Computed values

* triclinic P2S3SbY6 (space group P-1), selenium-for-sulfur substitution (SeS) (site 2 of 2), 1 in 9: HSE06 density of states within about 0.4 eV of the Fermi level 0.269 states/eV per atom
* CaMn2Bi2 (space group P-3m1), Ga substituting for Mn, 1 in 12: TM net spin moment of the cell 5.915 μB, largest spin moment on one atom 4.156 μB
* Sr2CoGe2O7 (space group P-421m), neutral Co-on-Sr antisite, 48-atom cell: r2SCAN net spin moment of the cell 15 μB, largest spin moment on one atom 2.582 μB
* monoclinic CdPSb (space group C2), tin-for-antimony substitution (SnSb), 1 in 8: r2SCAN lattice constant a 4.806 Å, lattice constant b 11.59 Å, lattice constant c 6.165 Å, mean distance from the doped site to its 4 nearest neighbours 2.810 Å, change in volume per atom -0.679 %
* hexagonal C2InSSc4 (space group P-6m2): r2SCAN lattice constant a 3.398 Å, lattice constant c 13.63 Å
* hexagonal B3Os2 (space group P6_3/mmc), (10-10) surface plane, 10.1 Å film: HSE06 work function 5.2 eV
* cubic Ag5Sr (space group F-43m), neutral interstitial oxygen atom (O_i), 24-atom cell: N12 density of states within about 0.4 eV of the Fermi level 0.348 states/eV per atom
* tetragonal BaPd2Sb2 (space group P4/nmm): PBEsol+DMFT largest lasting moment of a d shell in the paramagnet 0.023 μB, largest instantaneous moment of a d shell 0.690 μB, mass enhancement of the quasiparticles 1.016
* cubic Cl6Cs2InK (space group Fm-3m), (1 1 0) surface plane, 11.5 Å film: PBEsol+D3(BJ) electron affinity 3.1 eV
* Sc2InAlN4 (space group P4mm), (110) surface, 4.5 Å film: HISS ionization energy 4.7 eV
* tetragonal La2MoO6 (space group I4_1/acd), nickel-for-molybdenum substitution (NiMo), 1 in 4: GW (G0W0@PBEsol) computed widest gap near the Fermi level 2.170 eV, computed gap between filled and empty levels 1.559 eV; vs lab value: La2MoO6 (I41/acd): optical gap 3.65 eV (at an unstated temperature, by reflection spectroscopy, on a powder)
* rhombohedral Co3Nb2Zn2 (space group R-3m), (0001) surface plane, 19.0 Å film: BLYP work function 3.4 eV
* triclinic Cl3CsGa (space group P-1), (0 1 0) surface plane, 13.3 Å film: HISS+SOC computed smallest direct gap 5.574 eV
* Ru7CuAl6 (space group P4/mmm), Cd substituting for Al (site 1 of 3), 16.7% Cd: r2SCAN density of states within about 0.4 eV of the Fermi level 0.930 states/eV per atom
* trigonal Mo3S5Te3Zr (space group P3m1), arsenic-for-sulfur substitution (AsS) (site 4 of 5), 1 in 20: HSE06+D3(BJ) (remark: doubtful) net spin moment of the cell 1.295 μB
* orthorhombic MoO4Sr (space group Cmcm), (1 0 0) surface plane, 7.6 Å film: PBEsol electron affinity 3.4 eV
* monoclinic CN3Nb2Ta6 (space group P2/m), molybdenum-for-niobium substitution (MoNb), 1 in 4: r2SCAN density of states within about 0.4 eV of the Fermi level 0.401 states/eV per atom
* ZrAu6Ag (space group C2/m), neutral Zr-on-Ag antisite, 32-atom cell: PBEsol density of states within about 0.4 eV of the Fermi level 0.437 states/eV per atom
* tetragonal Ni2Rh3 (space group I4/mmm), silver-for-rhodium substitution (AgRh) (next to 4 Ni and 8 Rh), 1 in 15: HSE06 density of states within about 0.4 eV of the Fermi level 0.900 states/eV per atom
* hexagonal Al3LaNi2 (space group P6/mmm), neutral lanthanum vacancy (VLa), 36-atom cell: PBEsol density of states within about 0.4 eV of the Fermi level 0.675 states/eV per atom
* CaV2O6 (space group C2/c): PBEsol volume 16 Å³/atom
* monoclinic CLaO (space group C2/m), boron-for-carbon substitution (BC), 1 in 8: PBEsol computed widest gap near the Fermi level 1.646 eV, computed gap between filled and empty levels 0.560 eV
* orthorhombic Na3NbS2Se2 (space group Fmm2), antimony-for-selenium substitution (SbSe), 1 in 8: r2SCAN net spin moment of the cell 0.999 μB, largest spin moment on one atom 0.296 μB
* monoclinic C3Ge7Si2 (space group Cm), neutral germanium vacancy (VGe) (site 1 of 7), 36-atom cell: GAM density of states within about 0.4 eV of the Fermi level 0.092 states/eV per atom
* orthorhombic Al4HfNi2Y (space group Amm2), neutral aluminum-on-nickel antisite (AlNi) (next to 6 Al and 3 Hf), 32-atom cell, from the pure elements: SevenNet-0 (machine-learned potential) formation energy 1.2 eV
* rhombohedral NaSSeY (space group R3m), (11-20) surface plane, 4.0 Å film: HISS computed smallest direct gap 4.160 eV
* In5N2PAs2 (space group Imm2), (100) surface, 3.9 Å film: HSE06 electron affinity 3.6 eV
* cubic Pd12W (space group Im-3), (0 0 1) surface plane, 7.3 Å film: r²SCAN+SOC work function 4.9 eV
* tetragonal Ba2NbO4 (space group I4/mmm): MACE-MPA-0 (machine-learned potential) lowest optical phonon at the zone centre (negative if imaginary) 69.42 cm⁻¹
* LaGeI (space group P-3m1), sheet, 1 layer: r²SCAN+D3(BJ)-ATM+SOC (remark: doubtful) work function 4.1 eV
* orthorhombic AlIrNiY2 (space group Imm2), neutral yttrium vacancy (VY), 30-atom cell, from the pure elements: MACE-MPA-0 (machine-learned potential) formation energy 2.8 eV
* triclinic S7SeV2W2 (space group P1), tantalum-for-vanadium substitution (Ta_V) (site 1 of 2), 1 in 4: LDA density of states within about 0.4 eV of the Fermi level 0.402 states/eV per atom, spin polarisation near the Fermi level -6.17 %, net spin moment of the cell 1.978 μB, largest spin moment on one atom 0.526 μB